DFT results

Compound & Symmetry & Case & Theory & Remark & Result & measured \\
\hline
SnPb$_4$Se$_2$Te$_3$ & R3m, rhombohedral & -3% equibiaxial strain in (0001) & r2SCAN meta-GGA & - & lattice constant a 4.360 angstrom; lattice constant c 56.75 angstrom; theoretical density 7.937 g cm⁻³; mean NN distance 3.122 angstrom; shortest center-to-vertex distance in the Sn coordination polyhedron 3.134 angstrom; d$_{max}$ from Sn to its first coordination shell 3.150 angstrom & - \\
Ti-Ru-Zn compound Ti$_2$RuZn & P4/mmm, tetragonal & - & r2SCAN meta-GGA & - & lattice constant a 3.088 angstrom; lattice constant c 6.217 angstrom; theoretical density 7.342 g cm⁻³; mean NN distance 2.666 angstrom & - \\
MgHg$_3$ZnTe$_5$ (magnesium mercury zinc telluride) & R3m, rhombohedral & external pressure of 4.5 GPa & r2SCAN meta-GGA & - & lattice constant a 4.424 angstrom; lattice constant c 54.64 angstrom; theoretical density 7.151 g cm⁻³; mean NN distance 2.698 angstrom; shortest center-to-vertex distance in the Zn coordination polyhedron 2.599 angstrom; d$_{max}$ from Zn to its first coordination shell 2.652 angstrom & - \\
Ga$_2$AlInTeSe$_3$ & Cm, monoclinic & - & r²SCAN+D3(BJ) & - & lattice constant a 16.95 angstrom; lattice parameter b 3.890 angstrom; lattice constant c 6.743 angstrom; theoretical density 4.864 g cm⁻³; mean NN distance 2.517 angstrom; lattice parameter β (conventional cell) 97.45 ° & - \\
Ba-Ca-Pd-Al compound BaCaPd$_2$Al$_4$ & Amm2, orthorhombic & - & r2SCAN meta-GGA & - & lattice constant a 7.467 angstrom; lattice parameter b 4.261 angstrom; theoretical density 4.574 g cm⁻³; mean NN distance 2.673 angstrom & - \\
In$_5$GaAs$_2$Bi$_4$ & C2, monoclinic & - & r2SCAN meta-GGA & - & lattice constant a 14.49 angstrom; lattice parameter b 6.459 angstrom; lattice constant c 9.117 angstrom; theoretical density 6.682 g cm⁻³; mean NN distance 2.692 angstrom; lattice parameter β (conventional cell) 108.3 ° & - \\
ZrHfS$_3$Te & P3m1, trigonal & -0.75% equibiaxial strain in (0001) & r²SCAN+D3(BJ) & - & lattice constant a 3.698 angstrom; lattice constant c 12.27 angstrom; theoretical density 5.640 g cm⁻³; mean NN distance 2.602 angstrom; shortest center-to-vertex distance in the S coordination polyhedron 2.515 angstrom; d$_{max}$ from S to its first coordination shell 2.573 angstrom & - \\
Sr$_3$Al$_2$As$_4$ (strontium aluminum arsenide) & C2/c, monoclinic & external pressure of 0.5 GPa & r2SCAN meta-GGA & - & lattice constant a 13.51 angstrom; lattice parameter b 10.45 angstrom; lattice constant c 6.822 angstrom; theoretical density 4.255 g cm⁻³; mean NN distance 2.672 angstrom; shortest center-to-vertex distance in the Sr coordination polyhedron 3.064 angstrom & Sr3Al2As4 (monoclinic, C2/c) at ambient pressure: density 4.259 g/cm³ (200 K, from X-ray cell) \\
Zn$_4$MgS$_3$Te$_2$ & Imm2, orthorhombic & - & r2SCAN meta-GGA & - & lattice constant a 4.055 angstrom; lattice parameter b 4.085 angstrom; lattice constant c 28.58 angstrom; theoretical density 4.471 g cm⁻³; mean NN distance 2.436 angstrom; shortest center-to-vertex distance in the Te coordination polyhedron 2.597 angstrom & - \\
InCuZnMgS$_4$ & I$\bar{4}$, tetragonal & - & r2SCAN meta-GGA & - & lattice constant a 5.539 angstrom; lattice constant c 11.03 angstrom; theoretical density 3.890 g cm⁻³; mean NN distance 2.357 angstrom; shortest center-to-vertex distance in the S coordination polyhedron 2.318 angstrom; d$_{max}$ from S to its first coordination shell 2.480 angstrom & - \\
palmierite-type barium orthovanadate & - & -1% equibiaxial strain in (0001) & r2SCAN meta-GGA & - & lattice constant a 5.732 angstrom; lattice constant c 21.49 angstrom; theoretical density 5.229 g cm⁻³; mean NN distance 1.930 angstrom; shortest center-to-vertex distance in the O coordination polyhedron 1.700 angstrom; d$_{max}$ from O to its first coordination shell 1.712 angstrom & unstrained Ba3V2O8 (hexagonal, R-3m): density 5.14 g/cm³ (298 K); unstrained Ba3V2O8 (R-3m): a = 5.762, c = 21.287 Å (diffraction) \\
FeCaOS & P2$_1$, monoclinic & +1.2% equibiaxial strain in (100) & HSE06 hybrid DFT & - & lattice constant a 3.744 angstrom; lattice parameter b 5.834 angstrom; lattice constant c 6.921 angstrom; theoretical density 3.293 g cm⁻³; mean NN distance 2.151 angstrom; shortest center-to-vertex distance in the Ca coordination polyhedron 2.311 angstrom & - \\
CaBa$_2$B$_2$O$_6$ & C2/m, monoclinic & - & r2SCAN meta-GGA & - & lattice constant a 9.678 angstrom; lattice parameter b 5.447 angstrom; lattice constant c 6.644 angstrom; theoretical density 4.714 g cm⁻³; mean NN distance 1.720 angstrom; lattice parameter β (conventional cell) 119.6 ° & a = 9.636, b = 5.432, c = 6.635 Å (crystal structure determination by diffraction, on the paper's own axes) \\
Cd$_3$HgTl$_4$Cl$_4$ (cadmium mercury thallium chloride) & I$\bar{4}$2m, tetragonal & - & r2SCAN meta-GGA & - & lattice constant a 6.165 angstrom; lattice constant c 18.75 angstrom; theoretical density 6.976 g cm⁻³; mean NN distance 3.030 angstrom; shortest center-to-vertex distance in the Hg coordination polyhedron 3.083 angstrom; d$_{max}$ from Hg to its first coordination shell 3.083 angstrom & - \\
strontium indate & Pnma, orthorhombic & +1.6% equibiaxial strain in (001) & r2SCAN meta-GGA & - & lattice constant a 10.01 angstrom; lattice parameter b 3.328 angstrom; lattice constant c 11.38 angstrom; theoretical density 6.679 g cm⁻³; mean NN distance 2.227 angstrom; shortest center-to-vertex distance in the Sr coordination polyhedron 2.556 angstrom & SrIn2O4 (Pnma): a = 9.809, b = 3.265, c = 11.449 Å (diffraction, on the paper's own axes) \\
WO3 & Pbcn & -0.5% uniaxial strain along [100] & HSE06 hybrid DFT & - & lattice constant a 7.531 angstrom; mean NN distance 1.776 angstrom; strain averaged over the two transverse directions 0.690 % & - \\
LiMnSb (lithium manganese antimonide) & P4/nmm, tetragonal & - & GGA-PBEsol & not the ground state & lattice constant a 4.375 angstrom; lattice constant c 6.524 angstrom; theoretical density 4.883 g cm⁻³; mean NN distance 2.709 angstrom & - \\
Sc3Ru2Au & P4/mmm & - & r2SCAN meta-GGA & - & lattice constant a 3.268 angstrom; lattice constant c 9.666 angstrom; theoretical density 8.592 g cm⁻³; mean NN distance 2.774 angstrom; average distance from Ru to its 8 nearest neighbors 2.774 angstrom & - \\
CdPb$_5$S$_5$Se & P3m1, trigonal & - & HSE06 hybrid DFT & - & lattice constant a 4.185 angstrom; lattice constant c 20.49 angstrom; theoretical density 7.413 g cm⁻³; mean NN distance 2.930 angstrom; shortest center-to-vertex distance in the S coordination polyhedron 2.797 angstrom; d$_{max}$ from S to its first coordination shell 2.999 angstrom & - \\
Au-Ag compound Au$_3$Ag & Fmmm, orthorhombic & - & r2SCAN meta-GGA & - & lattice constant a 5.823 angstrom; lattice parameter b 5.824 angstrom; lattice constant c 8.233 angstrom; theoretical density 16.62 g cm⁻³; mean NN distance 2.911 angstrom; average distance from Ag to its 12 nearest neighbors 2.911 angstrom & - \\
YSc$_2$InN$_4$ (yttrium scandium indium nitride) & P4/mmm, tetragonal & -1% equibiaxial strain in (001) & r2SCAN meta-GGA & - & lattice constant a 4.612 angstrom; lattice constant c 4.699 angstrom; theoretical density 5.808 g cm⁻³; mean NN distance 2.306 angstrom; shortest center-to-vertex distance in the In coordination polyhedron 2.306 angstrom; d$_{max}$ from In to its first coordination shell 2.350 angstrom & - \\
Hf-Ti-Nb compound HfTiNb$_8$ & Cmmm, orthorhombic & - & GGA-PBEsol & - & lattice constant a 4.645 angstrom; lattice parameter b 23.36 angstrom; lattice constant c 3.267 angstrom; theoretical density 9.083 g cm⁻³; mean NN distance 2.819 angstrom; shortest center-to-vertex distance in the Nb coordination polyhedron 2.791 angstrom & - \\
Sr-Y-Pt-Ga compound SrYPt$_2$Ga$_2$ & P$\bar{3}$m1, trigonal & - & r2SCAN meta-GGA & - & lattice constant a 4.400 angstrom; lattice constant c 7.877 angstrom; theoretical density 8.878 g cm⁻³; mean NN distance 2.761 angstrom & - \\
HfSnO$_4$ (hafnium tin oxide) & C2/c, monoclinic & - & r2SCAN meta-GGA & - & lattice constant a 6.840 angstrom; lattice parameter b 10.55 angstrom; lattice constant c 5.047 angstrom; theoretical density 8.825 g cm⁻³; mean NN distance 2.025 angstrom; lattice parameter β (conventional cell) 131.7 ° & - \\
Ag-Al compound Ag$_4$Al$_3$ & Immm, orthorhombic & -2% equibiaxial strain in (001) & r2SCAN meta-GGA & - & lattice constant a 2.916 angstrom; lattice parameter b 3.842 angstrom; lattice constant c 20.00 angstrom; theoretical density 7.597 g cm⁻³; mean NN distance 2.757 angstrom; shortest center-to-vertex distance in the Ag coordination polyhedron 2.730 angstrom & - \\
GeSi$_2$ & Imma, orthorhombic & uniaxially strained by +1% along [010] & r2SCAN meta-GGA & - & lattice constant a 3.895 angstrom; lattice parameter b 11.81 angstrom; lattice constant c 5.490 angstrom; theoretical density 3.388 g cm⁻³; mean NN distance 2.379 angstrom; shortest center-to-vertex distance in the Ge coordination polyhedron 2.411 angstrom & - \\
Ba-Ca-Mg compound Ba$_3$CaMg$_2$ & P4/mmm, tetragonal & - & r2SCAN meta-GGA & - & lattice constant a 4.359 angstrom; lattice constant c 14.62 angstrom; theoretical density 2.993 g cm⁻³; mean NN distance 3.849 angstrom & - \\
Ag2GaAlO4 & I-4 & - & r2SCAN meta-GGA & - & lattice constant a 5.043 angstrom; lattice constant c 8.233 angstrom; theoretical density 5.972 g cm⁻³; mean NN distance 1.929 angstrom; average distance from Ag to its 4 nearest neighbors 2.390 angstrom & - \\
calcium zinc oxysulfide & P6$_3$mc, hexagonal & uniaxially strained by +1.5% along [11$\bar{2}$0] & r2SCAN meta-GGA & - & lattice constant a 3.752 angstrom; lattice constant c 11.28 angstrom; theoretical density 3.673 g cm⁻³; mean NN distance 2.106 angstrom; shortest center-to-vertex distance in the O coordination polyhedron 1.898 angstrom; d$_{max}$ from O to its first coordination shell 1.898 angstrom & unstrained CaZnOS (hexagonal, P63mc): a = 3.755 Å, density 3.66 g/cm³ (calculated from lattice parameters) \\
GaAl2P3 & P3m1 & at 2 GPa & r2SCAN meta-GGA & - & lattice constant a 3.838 angstrom; lattice constant c 9.396 angstrom; theoretical density 3.002 g cm⁻³; mean NN distance 2.349 angstrom; shortest center-to-vertex distance in the P coordination polyhedron 2.348 angstrom; d$_{max}$ from P to its first coordination shell 2.354 angstrom & - \\
cinnabar (mercury sulfide) & P3$_2$21, trigonal & - & HSE06+D3 & - & lattice constant a 4.280 angstrom; lattice constant c 9.618 angstrom; theoretical density 7.596 g cm⁻³; mean NN distance 2.366 angstrom; shortest center-to-vertex distance in the S coordination polyhedron 2.366 angstrom; d$_{max}$ from S to its first coordination shell 2.366 angstrom & a = 4.149, c = 9.495 Å (α, cinnabar), density 8.1 g/cm³ (alpha, 298 K) \\
Ta$_2$Se$_3$ (tantalum selenide) & P2$_1$/m, monoclinic & -2.4% equibiaxial strain in (100) & r2SCAN meta-GGA & - & lattice constant a 6.695 angstrom; lattice parameter b 3.343 angstrom; lattice constant c 9.047 angstrom; theoretical density 10.11 g cm⁻³; mean NN distance 2.563 angstrom; shortest center-to-vertex distance in the Ta coordination polyhedron 2.516 angstrom & Ta2Se3 (P21/m): a = 6.495, b = 3.408, c = 9.206 Å (cell quoted from ICSD 42982, on the paper's own axes); unstrained Ta2Se3 (Mo2S3 type, P21/m): density 10.04 g/cm³ (X-ray density, X-ray diffraction) \\